Simulation summary

HSE06 hybrid DFT predicts that monoclinic Cd$_{2}$SnHgS$_{2}$Te$_{2}$ (Cm) has a density of states within about 0.4 eV of the Fermi level of 0.058 states/eV per atom.

HSE06 hybrid DFT gives HgGa4P4Se (R3m) a calculated smallest direct gap of 1.636 eV.

DFT (PBEsol) gives orthorhombic MgCd$_{3}$S$_{2}$Te$_{2}$ (Amm2) a hole mass (harmonic mean over directions) of 0.240 m_e, a shear modulus (Hill average) of 14.71 GPa, a Young's modulus (Hill average) of 40.05 GPa, a highest zone-centre vibration of the computed cell of 306.8 cm⁻¹, a Poisson's ratio (Hill average) of 0.361 and a longitudinal speed of sound in a polycrystal of 3.713 km/s.

r2SCAN meta-GGA predicts that monoclinic ordered Sn$_{0.375}$Si$_{0.125}$Ge$_{0.5}$ (Pm) has a density of 5.231 g/cm³, a mean distance to the nearest neighbour of 2.514 Å, a lattice constant a of 5.978 Å, a lattice constant b of 4.221 Å, a lattice constant c of 8.489 Å and a β of the conventional cell of 90.19 °.

DFT (PBEsol) gives tetragonal Ca$_{5}$Au$_{2}$O$_{8}$ (I4/mmm) an energy of formation of -2.12 eV per atom.

HISS gives thortveitite-type YDS (-2% biaxial strain in the (001) plane) a calculated smallest direct gap of 7.694 eV.

DFT (PBEsol) gives ZrGe2CuN (P4/mmm) (remark: without LO-TO splitting) a top optical phonon of 582 cm⁻¹.

HSE06 hybrid DFT gives LiLaTe2 (R-3m) a calculated smallest direct gap of 2.674 eV and a hole mass (harmonic mean over directions) of 0.580 m_e.

optB88-vdW gives rhombohedral Sc$_{2}$Rh$_{3}$In$_{2}$ (R-3m) (remark: doubtful: it includes the strain energy of another functional's geometry) an energy of formation of -0.75 eV per atom.

r²SCAN+D3(BJ)-ATM gives monoclinic Y$_{2}$ScAlO$_{6}$ (C2/m) (remark: doubtful: the cell and its end members may not have kept one structure) an energy of mixing from YScO3 and YAlO3 in the Imma structure of 16.75 meV/atom.

TPSS gives trigonal ZrMoGeS$_{6}$ (P3m1) a density of states within about 0.2 eV of the Fermi level of 0.211 states/eV per atom.

r²SCAN+rVV10 gives hexagonal Ti$_{3}$Ir$_{2}$NiZn$_{3}$ (P-62m) (on the lattice of Ti3Ir2NiAl3) (remark: doubtful: the average over energy may be far from the value at the Fermi level itself, and can even change the other way) a density of states within about 0.2 eV of the Fermi level of 0.690 states/eV per atom.

PBEsol+D3 gives rhombohedral LiLaSe₂ (R-3m) a hole mass (harmonic mean over directions) of 0.694 m_e.

r²SCAN+D3(BJ) gives tetragonal GaAl$_{2}$P$_{2}$As (I-4m2) (+4.5% biaxial strain in the (001) plane) an energy relative to the unstrained cell of 33.04 meV/atom and a mean in-plane stress, positive in tension of 5.333 GPa.

SOGGA gives trigonal Hg$_{3}$Al$_{3}$S$_{3}$I$_{2}$Br (P31m) a bulk modulus of 19 GPa.

r2SCAN meta-GGA gives tetragonal HfGeSe$_{4}$ (I4$_{1}$/a) (remark: without LO-TO splitting) a top optical phonon of 253 cm⁻¹.

DFT (PBEsol) predicts that cubic LiZrRhSn (F-43m) (-2.25% biaxial strain in the (001) plane) has a volume of 16.0 Å³ per atom.

r²SCAN+D4 gives cubic spinel cadmium indate a volume of 13.8 Å³ per atom. Experiment gives it a volume of 13.75 Å³/atom (diffraction).

r2SCAN meta-GGA predicts that rhombohedral In$_{2}$Al$_{5}$As$_{4}$P$_{3}$ (R3m) (+1% biaxial strain in the (0001) plane, other dimensions held) (remark: without LO-TO splitting) has a top optical phonon of 442 cm⁻¹.

r2SCAN meta-GGA predicts that monoclinic Cu$_{2}$CdGeTeSSe$_{2}$ (Cm) has a highest zone-centre vibration of the computed cell of 331.1 cm⁻¹ and an energy of mixing from Cu2CdGeS2Se2 and Cu2CdGeTe2Se2 in the Fmm2 structure of 2.019 meV/atom.

HISS gives tetragonal BaCuGaSi$_{2}$ (I-4m2) a density of states within about 0.2 eV of the Fermi level of 0.149 states/eV per atom.

PET-OMat-S (machine-learned potential) predicts that Ta5Ru (Cmmm) has an energy of formation of -0.18 eV per atom.

HSE06 hybrid DFT predicts that orthorhombic LaMgZn$_{2}$ (Amm2) has a calculated band gap of 0.00 eV. In experiments on LaMgZn2 (phase not stated), the band gap is 0 eV (a metal, no gap).

optB88-vdW gives monoclinic ordered In$_{0.5}$Ga$_{0.5}$Br$_{3}$ (C2) a volume of 30.3 Å³ per atom.